Simulation summary

compound	symmetry	case	theory	result	observed
BiNaO2	Cc	-	r2SCAN+rVV10	theoretical density 7.22 g/cm3; E_hull (compound itself excluded from the hull) 35 meV per atom; atomization energy per atom 3.83 eV/atom	-
Nb2O5	C2/m	-	r2SCAN	ΔHf -2.86 eV/atom	Nb2O5 (phase not stated): formation enthalpy -1940 kJ/mol (298 K)
CuO	P4/mbm	-	r2SCAN	cell volume per atom 10.2 Å3/atom	CuO (C2/c): volume 10.11 Å³/atom (diffraction)
Heusler AlCo2Zr	-	-	r2SCAN	compression modulus 150 GPa	-
LuZrSb	I4/mmm	-	r2SCAN	maximum local magnetic moment 0.03 μB; Js 0.02 T; absolute value of the spin polarization at EF 10 %; energy by which FM order is favored over the best competing order 2 meV per magnetic atom	-
Ba2Cr2N5	R-3m	-	r2SCAN	cell volume per atom 16.1 Å3/atom	-
ZnFeVO4	Imma	-	r2SCAN+U	net spin moment 0.43 Bohr magnetons per atom	-
fluorite-type Ga2Pt	-	-	PBEsol	cell volume per atom 17.3 Å3/atom	volume 17.21 Å³/atom (diffraction)
CsCuTe2Zn	I-4m2	-	PBE	cell volume per atom 30.8 Å3/atom	-
AlNaS2	I-42d	-	r2SCAN	r2SCAN electronic dielectric constant 3.75	-
F6LiRb2Y	Fm-3m	-	r2SCAN	r2SCAN electronic dielectric constant 2.17	-
ordered Ba0.5Sr0.25Ca0.25O	P-3m1	-	HSEsol	ΔHf -2.77 eV/atom	-
LiSrScF6	P312	-	r2SCAN	r2SCAN electronic dielectric constant 2.12	-
NiSc	Cmcm	-	r2SCAN	net spin moment 0.00 Bohr magnetons per atom	-
Au3BiI6	P-1	-	r2SCAN+rVV10	cell volume per atom 37.2 Å3/atom	-
As2CrK3	Ibam	-	r2SCAN	cell volume per atom 31.6 Å3/atom	-
CsMgSb	P4/nmm	-	r2SCANh	ΔHf -0.77 eV/atom	-
As2CuFe2H2O10	P-1	-	r2SCAN+U	cell volume per atom 11.0 Å3/atom	-
NiFe2TcO6	Pc	-	r2SCAN+U	theoretical density 5.82 g/cm3; E_hull (compound itself excluded from the hull) 63 meV per atom	-
BiIrSe	P213	-	PBE	net spin moment 0.00 Bohr magnetons per atom	-
Lu2CoAl2	Immm	-	PBE	theoretical density 7.83 g/cm3; atomization energy per atom 4.40 eV/atom; DOS(EF) 0.62 per eV per atom	-
MnNaO2	I41/a	-	r2SCAN	maximum local magnetic moment 3.24 μB; Js 0.00 T; energy by which FM order is favored over the best competing order -20 meV per magnetic atom	MnNaO2 (C2/m): ordered moment 2.92 μB (for Mn, neutron powder diffraction)
H2O2Pb	Pnnm	-	r2SCAN+rVV10	theoretical density 6.06 g/cm3; E_hull (compound itself excluded from the hull) 101 meV per atom; atomization energy per atom 3.75 eV/atom	H2O2Pb (phase not stated): density 5.69 g/cm³
Cs2Os2O9	P1	-	r2SCAN	ΔHf -1.34 eV/atom	-
Fe3Ni	P4/mbm	-	r2SCAN	ΔHf 0.01 eV/atom	-
BiGa3Ni2	R-3m	-	r2SCAN	ΔHf -0.29 eV/atom	-
Ga2Sc2Ta	I41/amd	-	PBE	net spin moment 0.00 Bohr magnetons per atom	-
Al2MnNiO6	R3	compare: mixture	PBEsol	volume calculated with the PBEsol functional 8.82 Å3/atom; PBEsol formation energy -2.198 eV/atom; maximum local magnetic moment (PBEsol) 2.24 μB	-
Ba2NiO6Rh	R-3m	-	r2SCAN+U	cell volume per atom 13.4 Å3/atom	-
NbPb3S6	P-31c	-	r2SCAN	theoretical density 5.71 g/cm3; E_hull (compound itself excluded from the hull) 120 meV per atom; atomization energy per atom 3.92 eV/atom; DOS(EF) 0.57 per eV per atom	-
CsCu3TiSe4	Ama2	-	PBE	cell volume per atom 26.1 Å3/atom	-
F6Ni2Sr	R32	-	r2SCAN	ΔHf -2.86 eV/atom	-